{"formula": "YTe2", "sg": "P4/nmm", "case": "neutral N interstitial, 24-atom cell", "xc": "HSE06", "remark": "doubtful", "density of states within about 0.4 eV of the Fermi level [states/eV per atom]": 0.296}
{"formula": "B8 BaO", "case": "(11-20) surface plane, 15.0 Å thick", "xc": "HSEsol", "remark": "doubtful: it includes the strain energy of another functional's geometry", "surface energy [J/m2]": 0.68}
{"formula": "ordered Sr0.5Ca0.5ZnSn", "sg": "P3m1", "case": "Ba_Sr, on 1 of 4 sublattice sites", "xc": "PBEsol", "density of states within about 0.4 eV of the Fermi level [states/eV per atom]": 0.207}
{"formula": "RbUAuTe3", "sg": "Cmcm", "case": "(110) surface plane, 4.2 Å thick", "xc": "r2SCAN", "largest spin moment on one atom [μB]": 2.404}
{"formula": "LaRhSi2", "sg": "P21/m", "case": "neutral V_La, 32-atom supercell, referenced to the pure elements", "xc": "HSE06", "remark": "doubtful: it includes the strain energy of another functional's geometry", "defect formation energy [eV]": 4.10}
{"formula": "Al2SiS", "sg": "I-42d", "case": "(110) surface plane, 7.8 Å thick", "xc": "HISS", "computed smallest direct gap [eV]": 1.582}
{"formula": "Sr2Au3Ga6", "sg": "P31m", "case": "neutral V_Au, 33-atom supercell, referenced to the pure elements", "xc": "PBEsol", "defect formation energy [eV]": 1.39}
{"formula": "InGa5N5Sb", "sg": "P3m1", "case": "neutral V_N (site 1 of 5), 36-atom supercell", "xc": "r2SCAN", "density of states within about 0.4 eV of the Fermi level [states/eV per atom]": 0.088}
{"formula": "B-Ta2O5", "case": "(001) surface plane, 8.0 Å thick", "xc": "MS2", "computed smallest direct gap [eV]": 3.243, "observed": "bulk Ta2O5 (Amm2): band gap = 4.0 eV (powder, diffuse reflectance)"}
{"formula": "TaWMo4Al2", "sg": "R-3m", "case": "(11-20) surface plane, 4.4 Å thick", "xc": "r2SCAN", "work function [eV]": 4.47}
{"formula": "D0c Pt3Al", "case": "W_Pt (site 1 of 2), on 1 of 24 sublattice sites", "xc": "LDA", "density of states within about 0.4 eV of the Fermi level [states/eV per atom]": 0.527}
{"formula": "Au8Ag3", "sg": "C2/m", "xc": "r2SCAN", "volume [Å³/atom]": 17.4}
{"formula": "SrBiBS4", "sg": "C2/m", "case": "(110) surface, 11.2 Å film", "xc": "HSE12", "remark": "doubtful: it includes the strain energy of another functional's geometry", "surface energy [J/m2]": 0.30}
{"formula": "Sr2MnCu3As4", "sg": "P-4m2", "case": "Au_Cu (5-fold site), 16.7% Au-doped", "xc": "r2SCAN", "remark": "not the ground state", "density of states within about 0.4 eV of the Fermi level [states/eV per atom]": 0.210, "spin polarisation near the Fermi level [%]": -0.11, "net spin moment of the cell [μB]": 9.809, "largest spin moment on one atom [μB]": 4.252}
{"formula": "FeNi2W", "sg": "P4/mmm", "case": "Mn_Fe, 25% Mn-doped", "xc": "r2SCAN", "density of states within about 0.4 eV of the Fermi level [states/eV per atom]": 0.778}
{"formula": "AlVO4", "sg": "C2/m", "xc": "PBEsol", "shear modulus (Hill average) [GPa]": 83.90, "Young's modulus (Hill average) [GPa]": 216.9, "Poisson's ratio (Hill average)": 0.292, "longitudinal speed of sound in a polycrystal [km/s]": 8.794, "transverse speed of sound in a polycrystal [km/s]": 4.764}